First-principles data

* CaMg2Sb2 (space group P-3m1), +2.4% uniaxial strain along [1-100], other dimensions held: PBE0@PBE calculated E$_{g}$^dir 2.395 eV
* NbSiC$_{2}$ (space group #160): SCAN DOS near E$_{F}$ (about ±0.2 eV) 0.431 states/eV per atom, avg. Fermi velocity v$_{F}$ 3.492 10⁵ m/s
* ordered Ge$_{0.8}$Si$_{0.2}$ (space group #12), ε$_{biax}$ = +0.8% in the (100) plane: DFT-PBE lattice parameter a 13.37 Å, unit-cell edge length b 4.069 Å, unit-cell parameter c 9.955 Å, calculated density 4.508 g/cm^3, average nearest-neighbor distance 2.453 Å, shortest Si nearest-neighbour distance 2.380 Å
* ordered Ga$_{0.75}$Al$_{0.25}$P (space group #8): DFT-r2SCAN hole effective mass (harmonic mean over directions) 0.258 m₀
* InBiC3N6 (space group R3c): MACE-MPA-0 (machine-learned potential) C$_{44}$ 19.30 GPa, polycrystalline Poisson's ratio ν (Hill average) 0.385, polycrystalline P-wave velocity 4.575 km/s, transverse acoustic velocity v$_{T}$ in polycrystalline form 1.982 km/s, θ$_{D}$^el 264.6 K
* fluorite-type cobalt disilicide (space group #225), uniaxially strained by +1% along [111]: GFN1-xTB (tight binding) V/N 13.7 Å^3/atom; vs experiment: unstrained CoSi2 (Fm-3m): volume = 12.87 Å³/atom (diffraction)
* ordered W$_{0.375}$Mo$_{0.625}$ (space group #12): DFT-PBEsol V/N 15.5 Å^3/atom
* Co$_{3}$Nb$_{3}$Ge$_{2}$Si (space group #174): DFT-PBEsol ΔH$_{f}$ -0.55 eV atom⁻¹
* NiPtGeSi (space group #31), ε$_{biax}$ = +2.25% in the (100) plane: DFT-PBEsol V/N 14.3 Å^3/atom
* ordered PbS$_{0.5}$Se$_{0.5}$, free-standing 2D crystal, using the Sn$_{2}$SSe cell parameters: DFT-PBEsol (remark: doubtful: the k-points may have missed a band edge, or a crossing of bands) valence band maximum below the vacuum level 4.21 eV
* GeZrO4 (space group Cmmm): PBE+U V/N 11.7 Å^3/atom; vs experiment: GeZrO4 (I41/a): volume = 10.41 Å³/atom (diffraction)
* Cu4Al3 (space group C2/m), +1% biaxial strain in the (001) plane: DFT-PBEsol DOS near E$_{F}$ (about ±0.2 eV) 0.264 states/eV per atom, energy difference ΔE with respect to the unstrained lattice 0.890 meV per atom, half-trace of the in-plane stress tensor (compression negative) 1.248 GPa
* NbZrGe2O8 (space group P-4m2), at 1.5 GPa: DFT-PBEsol V/N 10.4 Å^3/atom
* rock-salt yttrium arsenide, uniaxially strained by -1.5% along [001]: DFT-PBEsol V/N 23.4 Å^3/atom; vs experiment: unstrained YAs (Fm-3m): volume = 24.21 Å³/atom (diffraction)
* Sr2AlSbO6 (space group Fm-3m): DFT-PBE m$_{e}$* 0.28 m₀
* NbLuSi$_{2}$ (space group #26): DFT-PBE DOS near E$_{F}$ (about ±0.2 eV) 0.265 states/eV per atom
* InAlP2 (space group P-4m2), +1% biaxial strain in the (001) plane: DFT-PBE lattice parameter a 4.084 Å, unit-cell parameter c 5.671 Å, calculated density 3.576 g/cm^3, average nearest-neighbor distance 2.451 Å, shortest P nearest-neighbour distance 2.413 Å, largest P–ligand distance in the first coordination shell 2.564 Å
* Mo$_{3}$Se$_{5}$S, free-standing 2D crystal: DFT-PBE (remark: doubtful) E$_{vac}$ − E$_{CBM}$ 4.05 eV
* Zr$_{2}$SrCaO$_{6}$ (space group #25): MACE-MPA-0 (machine-learned potential) V/N 14.9 Å^3/atom
* Al$_{6}$Co (space group #139): LDA (VWN) DOS near E$_{F}$ (about ±0.2 eV) 0.433 states/eV per atom
* FeLiK$_{2}$F$_{6}$ (space group #164): HSEsol max. atomic spin moment m$_{s}$ 4.306 μ_B
* In$_{4}$Cu$_{3}$Ag$_{2}$Ni$_{3}$ (space group #156): vdW-DF-C09 (remark: doubtful: it includes the strain energy of another functional's geometry) ΔH$_{f}$ 0.07 eV atom⁻¹
* NbSeI$_{2}$, free-standing 2D crystal, biaxial in-plane strain ε = +2.4%: DFT-r2SCAN E$_{vac}$ − E$_{CBM}$ 4.42 eV
* PbSn$_{2}$Si (space group #25): DFT-PBE V/N 34.0 Å^3/atom